DFT results

formula & symmetry & case & functional & remark & result & experiment \\
\hline
GeC & Imm2 & neutral missing Ge atom (site 2 of 3), Ge-rich limit, 30-atom supercell & PBE & - & formation enthalpy 0.64 eV & - \\
In2GaAlN4 & Cm & - & PBE & doubtful: it includes the strain energy of another functional's geometry & formation enthalpy -0.28 eV atom⁻¹ & - \\
NbNiAl2 & I-4m2 & (100) surface plane, thickness t = 7.6 Å & PBE & - & average nearest-neighbor distance 2.532 Å; z_max − z_min of the slab's atomic positions 6.133 Å; minimum distance between any two atoms 2.443 Å & - \\
WMoSSe3 & P3m1 & neutral antisite S on the Mo sublattice, calculated in a cell of 24 atoms & HSEsol & doubtful: the step to a band edge, which was taken from another method's bands, may not hold here & theoretical highest occupied to lowest unoccupied eigenvalue gap 0.000 eV & - \\
WSSe & P-3m1 & isolated sheet, 4 ML & PBE+D3(BJ) & - & average nearest-neighbor distance 2.453 Å; thickness d from the bottommost to the topmost atom 21.94 Å; average spacing between adjacent layers 6.205 Å & - \\
BaTiO3 & Pmm2 & Nb substituting for Ti, under -3% of biaxial strain in the (100) plane, 1 in 8 & PBEsol & - & unit-cell parameter a 3.844 Å; length of lattice vector b 4.067 Å; c 3.939 Å; mean distance between the dopant and its 6 nearest neighbours 1.982 Å; volume change per atom 0.478 % & - \\
CdZnSe2 & P3m1 & substitutional S impurity at the Se site (next to 1 Cd and 3 Zn), 1 out of 18 & HSE06@PBE & - & theoretical maximum gap around the Fermi energy 1.870 eV; theoretical highest occupied to lowest unoccupied eigenvalue gap 1.870 eV & undoped CdZnSe2 (alloy, F-43m): band gap 2.1 eV (experimental value quoted from Adachi's 2009 compilation) \\
SiGe & C2/c & (001) surface plane, film thickness: 9.6 Å, termination: H & PBEsol & - & electron affinity (EA) 3.96 eV & - \\
CuRh2Se4 & I41/amd & substitutional Bi impurity at the Se site, 1 out of 16 & r²SCAN & - & average DOS within approximately ±0.4 eV of the Fermi level 0.361 states/eV per atom & - \\
CdSb & Pbca & (001) surface, 8.7 Å film & PBEsol & - & theoretical VBM–CBM gap 0.63 eV & bulk CdSb (Pbca): band gap 0.46 eV (298 K) \\
PdNiSi2 & Pmc21 & - & PBEsol & - & volume per atom 13.2 Å³/atom & - \\
MgZnO2 & P3m1 & - & PBE0@PBE & - & theoretical maximum gap around the Fermi energy 3.865 eV; theoretical highest occupied to lowest unoccupied eigenvalue gap 3.865 eV & Mg0.5Zn0.5O (alloy): band gap 4.5 eV (film, metastable solid solution) \\
Mo2S3Se & Pmn21 & neutral missing Se atom, pure-element reservoirs, 24-atom supercell & MACE-MPA-0 (machine-learned potential) & doubtful: it includes the strain energy of another functional's geometry & formation enthalpy 1.83 eV & - \\
trigonal Se & P3121 & neutral O at an interstitial site, pure-element reservoirs, 27-atom supercell & PBE & - & formation enthalpy -0.32 eV & - \\
Ca2PI & R-3m & (11-20) surface plane, thickness t = 4.3 Å & PBE & - & electron affinity (EA) 2.38 eV & - \\
NbS2 & P63/mmc & sheet, 1 layer & LDA & doubtful: it includes the strain energy of another functional's geometry & formation enthalpy -1.18 eV atom⁻¹ & - \\
GaB3P4 & P-43m & - & r²SCAN & doubtful: it includes the strain energy of another functional's geometry & mixing energy relative to GaP and BP in the F-43m structure 224.9 meV atom⁻¹ & - \\
In2GaN3 & P3m1 & - & HSE06 & - & theoretical highest occupied to lowest unoccupied eigenvalue gap 0.954 eV & - \\
ZrSnSe2S2 & P2/m & - & PBE+D3(BJ) & - & theoretical VBM–CBM gap 0.00 eV & - \\
In3AlGa2P3As3 & P31m & (10-10) surface plane, thickness t = 6.2 Å & PBE+D3(BJ) & - & surface energy per unit area 0.66 J m-2 & - \\
Ti2SSe3 & P3m1 & - & GFN1-xTB (tight binding) & doubtful: it relaxed to a cell whose proportions differ from the given one's by over 8% & average DOS within approximately ±0.4 eV of the Fermi level 0.962 states/eV per atom & - \\
SnZnTe2 & R3m & - & PBE+D3(BJ) & without LO-TO splitting & highest Γ-point phonon frequency 198 cm⁻¹ & - \\
TiVO4 & Pmn21 & (100) surface plane, thickness t = 5.8 Å & r²SCAN & - & net magnetization 0.17 μB/atom & - \\
MgCd2Zn2Te5 & Imm2 & (010) surface, 8.9 Å film & PBEsol & - & average nearest-neighbor distance 2.671 Å; z_max − z_min of the slab's atomic positions 7.327 Å; minimum distance between any two atoms 2.591 Å & - \\
MgHfO3 & R3c & neutral missing O atom, calculated in a cell of 40 atoms & PBEsol & - & average outward displacement of the defect's nearest neighbors -0.007 Å; largest displacement magnitude among host-lattice atoms 0.063 Å & - \\
Mo3WSi8 & Immm & (010) surface plane, thickness t = 11.8 Å & r²SCAN & doubtful: it includes the strain energy of another functional's geometry & surface energy per unit area 2.46 J m-2 & - \\
ScInN2 & R-3m & substitutional Ge impurity at the In site, -2% biaxial strain in the (0001) plane (cubic {111}), 1 in 7 substituted & PBEsol & - & unit-cell parameter a 3.187 Å; c 15.70 Å; mean distance between the dopant and its 6 nearest neighbours 2.202 Å; volume change per atom -0.293 % & - \\
4H-SnS2 & P63mc & sheet, 3 layers & MACE-MPA-0+D3(BJ) (machine-learned potential) & - & cleavage energy E_cl 0.38 J m-2 & - \\
PbCd2SeTe2 & Cm & - & LDA & - & theoretical VBM–CBM gap 0.95 eV & - \\
HfO2 & Pca21 & (100) surface, 10.4 Å film & SevenNet-0 (machine-learned potential) & - & surface energy per unit area 1.13 J m-2 & - \\
zinc-blende BP & - & (110) surface plane, thickness t = 6.4 Å & MACE-MPA-0+D3(BJ) (machine-learned potential) & - & surface energy per unit area 2.20 J m-2 & - \\
In2Al2P2SbAs & Pm & - & PBEsol & - & average distance between Sb and its 4 nearest neighbours 2.659 Å & - \\